Calculated properties

BeWO4 [Pm-3n] was studied in HSE06, where its calculated direct band gap equals 6.20 eV.

Within HSE06, CaTiO3 [R-3] is found to have a calculated direct band gap of 5.43 eV. Measurements on CaTiO3 (orthorhombic perovskite, Pnma) find a smallest direct gap of 3.5 eV (Gamma-Gamma, approximate).

Within HSE06, InTlS$_{2}$ [#166] is found to have a calculated direct band gap of 1.87 eV, a density ρ of 6.56 g/cm3 and a decomposition energy (negative if stable) of 26 meV/atom. When InTlS2 (layered, C2/c) is measured, the smallest direct gap is 2.58 eV (10 K, absorption and reflection spectroscopy).

Within HSE06, NbAlO$_{3}$ [#4] is found to have a calculated direct band gap of 2.66 eV and a calculated band-gap energy (incl. SOC) of 2.39 eV.

MoTe$_{2}$O$_{7}$ [#14] was studied in HSE06, where its calculated direct band gap equals 4.03 eV and its calculated band-gap energy (incl. SOC) equals 4.02 eV.

Within HSE06, CaThB$_{2}$O$_{6}$ [#148] is found to have a calculated direct band gap of 6.81 eV and a calculated band-gap energy (incl. SOC) of 6.76 eV.

GaNaSe$_{2}$ [#140] was studied in HSE06, where its calculated direct band gap equals 2.78 eV and its calculated band-gap energy (incl. SOC) equals 2.60 eV.

CuLiSiS$_{3}$ [#4] was studied in HSE06, where its calculated direct band gap equals 3.29 eV.

VTiCuS$_{4}$ [#51] was studied in HSE06, where its calculated direct band gap equals 0.32 eV.

Mg3RuO4 [I-43m] was studied in HSE06, where its calculated direct band gap equals 3.27 eV and its calculated band-gap energy (incl. SOC) equals 3.20 eV.

Within HSE06, kyawthuite (BiSbO$_{4}$) [#15] is found to have a calculated direct band gap of 4.39 eV, a calculated band-gap energy (incl. SOC) of 4.06 eV, a density ρ of 8.25 g/cm3 and a decomposition energy (negative if stable) of -67 meV/atom.

Within HSE06, Th$_{2}$Ba$_{2}$SbAs$_{3}$ [#166] is found to have a calculated direct band gap of 0.44 eV and a calculated band-gap energy (incl. SOC) of 0.25 eV.